According to PBEsol, tetragonal barium beryllium nitride BaBe2N2 (space group I4/mcm) has a volume per atom of 13 Å^3/atom. At the Stillinger-Weber (force field) level, tetragonal cadmium mercury zinc selenide Cd2Hg2ZnSe5 (space group I-4m2) shows a volume per atom of 27 Å^3/atom. According to r2SCAN, InGa5N3PAs2 (space group Cm) has a volume per atom of 17 Å^3/atom. According to r2SCAN, tetragonal Li-Mg-W-Pd compound LiMgWPd9 (space group I4/mmm) has a volume per atom of 15 Å^3/atom. According to PBEsol, orthorhombic Ga4AgCuAs2Te4 (space group C222) (remark: doubtful: it relaxed to a cell whose proportions differ from the given one's by over 8%) has a volume per atom of 26 Å^3/atom. At the PBEsol level, tetragonal Ti-Cu-Bi compound Ti4CuBi2 (space group I4/mcm) shows a volume per atom of 19 Å^3/atom. At the EAM (force field) level, CoNiAl6 (space group R3m) shows a volume per atom of 15 Å^3/atom. At the PBEsol level, IrPd5 (space group P-6m2) shows a volume per atom of 15 Å^3/atom. At the r2SCAN level, orthorhombic TiPSe (space group Immm) shows a volume per atom of 17 Å^3/atom. According to PBEsol, monoclinic magnesium zinc hafnium nitride MgZnHf2N4 (space group C2) (remark: doubtful: it relaxed to a cell whose proportions differ from the given one's by over 8%) has a volume per atom of 14 Å^3/atom. Experimentally, Li3SbO4 (P2/c) has a volume of 9.49 Å³/atom (293 K, diffraction). According to HSE06, Li3SbO4 (space group P2/c) has a volume per atom of 9 Å^3/atom. According to SG4, hexagonal tantalum vanadium nitride Ta3VN4 (space group P-6m2) has a volume per atom of 10 Å^3/atom. According to PBEsol, cubic silver tin antimonide AgSnSb (space group F-43m) has a volume per atom of 25 Å^3/atom. Experiment gives CaC2 (P-1) a volume of 16.32 Å³/atom (diffraction). According to PBEsol, tetragonal calcium carbide CaC2 (space group P42/mnm) has a volume per atom of 17 Å^3/atom. According to SevenNet-0 (machine-learned potential), tetragonal calcium lanthanum cobalt phosphide CaLaCo4P4 (space group P4/mmm) has a volume per atom of 15 Å^3/atom. According to SevenNet-l3i5 (machine-learned potential), monoclinic Cs2SiH2F4 (space group C2/m) has a volume per atom of 19 Å^3/atom. At the r²SCAN-L level, orthorhombic Nb-V-Mo-Pt compound NbVMo2Pt8 (space group Fmmm) shows a volume per atom of 15 Å^3/atom. According to PET-OMat-S (machine-learned potential), tetragonal CuFeAg2As2O8 (space group P-4) (remark: doubtful: it relaxed to a cell whose proportions differ from the given one's by over 8%) has a volume per atom of 15 Å^3/atom. According to PBEsol, ZrMoN (space group P4/nmm) has a volume per atom of 13 Å^3/atom. According to r2SCAN, rhombohedral Ba-Pd-Ga compound BaPd2Ga (space group R-3m) has a volume per atom of 24 Å^3/atom. According to PBEsol, orthorhombic Mg-Ag-Zn compound Mg3Ag3Zn2 (space group Immm) has a volume per atom of 17 Å^3/atom. According to GFN1-xTB (tight binding), tetragonal Ge3Si5 (space group I-42m) has a volume per atom of 23 Å^3/atom. At the r2SCAN level, monoclinic Ca-Zn-Al compound Ca2Zn3Al (space group Cm) shows a volume per atom of 21 Å^3/atom. According to HSE06, monoclinic Zn2Mg2S3Te (space group Cm) has a volume per atom of 23 Å^3/atom. According to PET-OMAD-S (machine-learned potential), Ir3TeS (space group R3) has a volume per atom of 18 Å^3/atom. At the PBEsol level, monoclinic Ga4YLaCa2Si3Ge (space group Cm) shows a volume per atom of 21 Å^3/atom. According to PET-OMat-S (machine-learned potential), tetragonal V-Sn compound V8Sn (space group I4/mmm) has a volume per atom of 14 Å^3/atom. At the r2SCAN level, tetragonal Co-Ag-Cu compound CoAgCu4 (space group P4mm) shows a volume per atom of 12 Å^3/atom. At the r2SCAN level, rhombohedral mercury strontium zinc oxide Hg4SrZn3O8 (space group R-3m) shows a volume per atom of 15 Å^3/atom. According to r²SCAN+D3(BJ)-ATM, monoclinic tungsten molybdenum rhenium sulfide WMo3ReS10 (space group Cm) has a volume per atom of 18 Å^3/atom. According to r2SCAN, monoclinic cesium palladium bromide CsPdBr3 (space group C2/c) has a volume per atom of 35 Å^3/atom. At the HISS level, orthorhombic tantalum niobium nickel silicide TaNbNi2Si2 (space group Pmn21) shows a volume per atom of 13 Å^3/atom.